Within PET-OMAD-S (machine-learned potential), tetragonal GaIn₂Zr (space group I4/mmm, #139) is found to have a lowest optical phonon at the zone centre (negative if imaginary) of 86.47 cm⁻¹.
trigonal PbHfSe₃Te (space group P3m1, #156) was studied in r²SCAN+D3(BJ), where its lowest optical phonon at the zone centre (negative if imaginary) equals 17.46 cm⁻¹.
Within SCAN+rVV10, tetragonal Si₅C₃ (space group I4̄2m, #121) is found to have a formation energy of 0.05 eV per atom.
Within r²SCAN+SOC, rhombohedral tetraindium tritelluride (space group R3̄m, #166) is found to have a volume of 30.7 Å³ per atom. Measurements on In4Te3 (Pnnm) find a volume of 31.62 Å³/atom (diffraction).